First-principles data

With r²SCAN+rVV10, we obtain for orthorhombic BiAlSe2F4 in No. 67 a crystal density of 5.88 g cm⁻³, an E_compound − E_competing phases of 172 meV per atom, an E_coh per atom of 4.22 eV per atom and an electronic DOS g(E_F) of 0.10 per eV per atom. With DFT-r2SCAN, we obtain for orthorhombic Cu2NiSiS4 in No. 42 a magnetic moment of 0.00 μB per atom. With r²SCAN+rVV10, we obtain for monoclinic AlZr2Se6 in No. 12 a crystal density of 5.00 g cm⁻³, an E_compound − E_competing phases of 42 meV per atom and an E_coh per atom of 4.84 eV per atom. Calculations on tetragonal CaCo2B2N in No. 139 with DFT-r2SCAN yield a max. atomic moment of 0.93 μ_B, a magnetization of 0.00 T, a magnitude of the spin polarization at the Fermi level of 0.00 % and a lowest energy among non-FM spin configurations, referenced to FM of -28 meV per magnetic atom. With DFT-r2SCAN, we obtain for cubic LaMn6Te8 in No. 225 (remark: the magnetic order is undecided) a max. atomic moment of 4.50 μ_B, a magnetization of 0.55 T, a magnitude of the spin polarization at the Fermi level of 100 % and a lowest energy among non-FM spin configurations, referenced to FM of -7 meV per magnetic atom. With DFT-r2SCAN, we obtain for the (112) surface of Cr2FeP3 in P21/c an electron work function of 5.10 eV. With DFT-r2SCAN, we obtain for cubic W3Mn2C in No. 213 a rigidity modulus of 117 GPa and a modulus of elasticity in tension of 301 GPa. Calculations on cubic LuSc3O6 in No. 206 with DFT-r2SCAN yield an E_form of -3.84 eV per atom. With DFT-r2SCAN, we obtain for rhombohedral calcium titanate in No. 148 a calculated band gap E_g of 4.15 eV. In experiments on CaTiO3 (Pnma), the band gap is 3.51 eV (powder, 295 K, UV-vis). With DFT-r2SCAN, we obtain for Ca4C3 in R-3 a magnetic moment of 0.00 μB per atom. With DFT-r2SCAN, we obtain for tetragonal TaFe3 in No. 122 an E_form of -0.06 eV per atom. With r²SCAN+rVV10, we obtain for triclinic Bi2NiSiS6 in No. 2 a max. atomic moment of 1.40 μ_B, a magnetization of 0.00 T and a lowest energy among non-FM spin configurations, referenced to FM of -27 meV per magnetic atom.